Formula; Space group; Case; Theory; Remark; Result; experiment
YRh2B2C; I4/mmm; -; HSE12; -; volume 12.1 Å³ per atom; -
Lu4Sb3Se; Pmm2; -; PET-OMat-S (machine-learned potential); -; bulk modulus 60 GPa; -
C6H10O6; C2; at 6 GPa; rev-vdW-DF2; -; calculated band gap 3.91 eV; -
CuSnBiSb; Pm; -; MACE-MPA-0 (machine-learned potential); without LO-TO splitting; top optical phonon 190 cm⁻¹; -
SC16 GaAs; -; -; PET-OMat-S (machine-learned potential); -; "shear modulus (Hill average) 36.20 GPa; Young's modulus (Hill average) 89.41 GPa; elastic constant C11 105.6 GPa; elastic constant C12 31.48 GPa; elastic constant C44 35.65 GPa; Poisson's ratio (Hill average) 0.235"; GaAs (F-43m): shear modulus = 47 GPa (polycrystal, 298 K), Young's modulus = 117 GPa, Poisson's ratio = 0.244 (isotropic average of measured elastic constants)
C2P4O4Se3; C2/c; -; r2SCAN+D3(BJ); doubtful; hole mass (harmonic mean over directions) 1.056 m_e; -
PdPbI6; R-3m; -0.75% biaxial strain in the (0001) plane; PBEsol; -; calculated band gap 0.00 eV; -
MnFePdNi9; P4mm; -; PBEsol; -; "density 9.388 g/cm³; mean distance to the nearest neighbour 2.463 Å; lattice constant a 3.531 Å; lattice constant c 10.57 Å; mean distance from the Pd site to its 12 nearest neighbours 2.533 Å"; -
AgFe2GaTe4; Fmm2; -; HSE06; not the ground state; largest spin moment on one atom 3.559 μB; -
Zr2AgNi3In2; P-4m2; -3% uniaxial strain parallel to [001]; r²SCAN; -; mean transverse strain 1.274 %; -
Fe4Pd3Ni; I4/mmm; -; PBEsol; -; volume 12.6 Å³ per atom; -
Ni3Sb; P63/mmc; -; r²SCAN; -; volume 12.6 Å³ per atom; Ni3Sb (Pmmn): volume = 13.02 Å³/atom (diffraction)